{"compound": "In5GaAs6", "space_group": "P-4m2, #115", "system": "under 0.5 GPa", "method": "MACE-MPA-0 (machine-learned potential)", "lowest optical phonon at the zone centre (negative if imaginary) [cm⁻¹]": 39.25}
{"compound": "L10 NiPt", "space_group": "P4/mmm, #123", "method": "PBE", "density [g/cm³]": 15.73, "mean distance to the nearest neighbour [Å]": 2.643, "lattice constant a [Å]": 2.715, "lattice constant c [Å]": 3.632, "mean distance from the Ni site to its 12 nearest neighbours [Å]": 2.667}
{"compound": "SrNiO2", "space_group": "Pnma", "system": "on the lattice of SrZnO2", "method": "PBEsol", "density of states within about 0.4 eV of the Fermi level [states/eV per atom]": 0.448, "spin polarisation near the Fermi level [%]": -57.58, "largest spin moment on one atom [μB]": 1.413}
{"compound": "beta-silicon(IV) bromide", "system": "(100) plane strained biaxially by +0.5%", "method": "r2SCAN+D3(BJ)", "volume [Å³/atom]": 33.6, "expt.": "unstrained SiBr4 (P21/c): volume 33.91 Å³/atom (147 K, diffraction)"}
{"compound": "BaSnO2", "space_group": "Pma2, #28", "method": "r²SCAN", "theoretical band gap [eV]": 2.09}
{"compound": "Ir2P", "space_group": "Fm-3m", "method": "r²SCAN", "volume [Å³/atom]": 14.3, "expt.": "volume 14.19 Å³/atom (diffraction)"}
{"compound": "Ni2Cu3", "space_group": "C2/m, #12", "system": "+2% (001) biaxial strain, out-of-plane dimension fixed", "method": "MACE-MPA-0 (machine-learned potential)", "energy relative to the unstrained cell [meV/atom]": 9.332, "mean in-plane stress, positive in tension [GPa]": 6.213}
{"compound": "MoSTe", "system": "sheet, uniaxial strain of +2% parallel to the shortest primitive vector, no Poisson relaxation", "method": "LDA (VWN)", "electron effective mass [m_e]": 0.61}
{"compound": "Ga2NAs", "space_group": "Pmn2_1, #31", "method": "rSCAN", "density of states within about 0.2 eV of the Fermi level [states/eV per atom]": 0.021}
{"compound": "ScPb2TaO6", "space_group": "Pmm2", "system": "Pmm2 order with 67% unlike pairs", "method": "MACE-MPA-0 (machine-learned potential)", "formation energy [eV/atom]": -2.51}
{"compound": "NaSnP", "space_group": "P6_3mc, #186", "method": "PBE", "remark": "doubtful", "static dielectric constant": 16.1}
{"compound": "AlB2-type zirconium boride", "system": "[11-20] axis strained by +3.6%, remaining dimensions unchanged", "method": "PBE", "density of states within about 0.2 eV of the Fermi level [states/eV per atom]": 0.109, "energy relative to the unstrained cell [meV/atom]": 21.27, "uniaxial stress, positive in tension [GPa]": 17.95}
{"compound": "Co3PdSi4", "space_group": "R3, #146", "system": "(10-10) plane strained biaxially by +1%", "method": "r²SCAN", "density of states within about 0.2 eV of the Fermi level [states/eV per atom]": 0.414}
{"compound": "KAgBrI", "space_group": "R3m", "method": "PBE", "volume [Å³/atom]": 33.7}
{"compound": "ZrGeO4", "space_group": "Cmmm", "method": "PBEsol", "remark": "without LO-TO splitting", "highest zone-center phonon [cm-1]": 781, "expt.": "ZrGeO4 (I41/a): highest zone-centre phonon 802 cm⁻¹ (powder, Raman spectroscopy)"}
{"compound": "Ga2Al3Sb2As3", "space_group": "Cm, #8", "method": "r²SCAN", "hole mass (harmonic mean over directions) [m_e]": 0.198}